Formula & Space group & Case & measured & Functional & Remark & Result \\
\hline
BaZrGe2 & Pmn21 & - & - & DFT-LDA & - & cell length a 3.879 Å; unit cell dimension b 8.665 Å; c-axis lattice parameter 5.495 Å; ρ$_{calc}$ 6.722 g/cm^3; ⟨d$_{NN}$⟩ 2.763 Å; shortest bond length from Ge to its first coordination sphere 2.597 Å \\
Co3Pt2Si10 & C2/m & - & - & MACE-MPA-0 (machine-learned potential) & without LO-TO splitting & highest optical phonon frequency at Γ 374 1/cm \\
Ni$_5$PdPt$_3$Fe$_3$ & #6 & - & - & GGA-PBE & - & density of states within about 0.4 eV of the Fermi energy 0.938 states/eV per atom; spin polarisation of the electronic states near the Fermi level -54.07 %; maximum local spin moment 3.082 Bohr magnetons \\
Au2In3Sb & R3m & - & - & PET-OMat-S (machine-learned potential) & - & compression modulus 53 GPa \\
ordered W$_{0.5}$Mo$_{0.5}$ & #65 & (001)-plane biaxial strain: -1.2% & - & GGA-PBE & - & computed energy gap 0.0 eV \\
β-quartz SiO$_2$ & - & (10-10)-plane biaxial strain: -1% & unstrained SiO2 (P42/mnm): optical gap = 8.75 eV (single crystal, 290 K, optical absorption threshold) & PBE+D3(BJ) & - & computed minimum vertical band gap 5.939 eV \\
Hf3S4Se2 & Cm & -0.5% biaxial strain in the (010) plane & - & PBE+D3(BJ) & - & computed energy gap 0.6 eV \\
Y2WO6 & Ccce & - & - & PBE0@PBE & - & computed energy gap 5.2 eV \\
Pt$_3$Co$_3$FeMn & #47 & - & - & r2SCAN+rVV10 & - & magnetic moment 1.6 μ_B/atom \\
B2 ScRu & - & - & - & rVV10 & - & density of states within about 0.2 eV of the Fermi energy 0.922 states/eV per atom; mean Fermi speed 5.206 10⁵ m/s \\
CrNbCN & #156 & - & - & GGA-PBE & - & resistivity–mean free path product in the basal plane 10.94 10⁻¹⁶ Ω m²; c-axis resistivity scaling figure of merit (ρ$_{0λ}$) 19.79 10⁻¹⁶ Ω m² \\
In5AlN6 & R3 & - & - & GGA-PBEsol & - & atomic volume 15 Å^3/atom \\
ordered Zr$_{0.5}$Hf$_{0.5}$O$_2$ & #14 & - & - & MACE-MPA-0+D3(BJ) (machine-learned potential) & - & heat of formation -3.6 eV per atom \\
beta-Si$_3$N$_4$ & - & (0001)-plane biaxial strain: +2.25% & unstrained Si3N4 (P63/m): volume = 10.39 Å³/atom (200 K, diffraction) & PET-OMat-S (machine-learned potential) & - & atomic volume 11 Å^3/atom \\
NiPtSi$_2$ & #6 & - & - & GGA-PBEsol & - & density of states within about 0.4 eV of the Fermi energy 0.234 states/eV per atom \\
Cu & Fm-3m & - & C44 = 75.4 GPa (fcc), Poisson's ratio = 0.34 (isotropic), longitudinal speed of sound = 5010 m/s (298 K, rolled), transverse speed of sound = 2260 m/s (mean value), Debye temperature = 344 K (fcc) & GGA-PBE & - & C$_{44}$ 90.44 GPa; ν (Hill average) 0.328; polycrystalline longitudinal sound velocity 5.095 km s⁻¹; S-wave velocity of the polycrystalline material 2.579 km s⁻¹; elastic-constant Debye temperature T$_D$ 377.2 K \\